| Crystal | Space group | Case | Method | Calculated min. direct gap [eV] | experiment |
|---|---|---|---|---|---|
| Zn2HfSnO6 | R3, rhombohedral | ε_biax = -1% in the (0001) plane | PBE | 2.483 | - |
| Ba2ZrSnO6 | P4/mmm, tetragonal | +1.5% uniaxial deformation along [001] | PBEsol | 2.451 | unstrained BaZr0.5Sn0.5O3 (alloy, Pm-3m): band gap = 4.2 eV (UV-vis diffuse reflectance at room temperature) |
| NaBiTi2O6 | P4mm | at 4 GPa | GW (G₀W₀@PBE) | 4.019 | Bi0.5Na0.5TiO3 (rhombohedral perovskite, R3c) at ambient pressure: band gap = 3.07 eV (powder, UV-vis absorption) |
| Y2GeO5 | C2/c, monoclinic | ε_biax = -1.2% in the (100) plane | PBEsol | 4.105 | - |
| BaAl2HfO6 | P4/mmm, tetragonal | at a pressure of 7.5 GPa | HSE06@PBE | 4.386 | - |
| Cd2Ga2O5 | P-3m1 | at 2 GPa | PBE0@PBE | 2.833 | - |
| λ-LaBO3 | - | at a pressure of 3 GPa | LDA+U | 4.926 | - |
| SnSiO4 | Cmmm, orthorhombic | at a pressure of 4 GPa | HSE06 | 3.861 | - |
| CsAuSe | Cmcm, orthorhombic | ε_biax = +2.25% in the (001) plane | PBE | 1.758 | - |
| Ga2PAs | Pmn21 | +2% biaxial strain in the (001) plane | GW (G₀W₀@PBEsol) | 1.544 | GaP0.5As0.5 (alloy, F-43m): smallest direct gap = 2.04 eV (polycrystal, 1e+17 carriers per cm³, 300 K, electroreflectance) |
| HfTiS4 | P-3m1, trigonal | (0001) biaxial strain, ε∥ = +2%, ε⊥ = 0 | HSE06 | 1.022 | - |
| InAlO3 | R3c | +0.75% uniaxial strain along [1-100] | HSE06@PBE | 4.002 | - |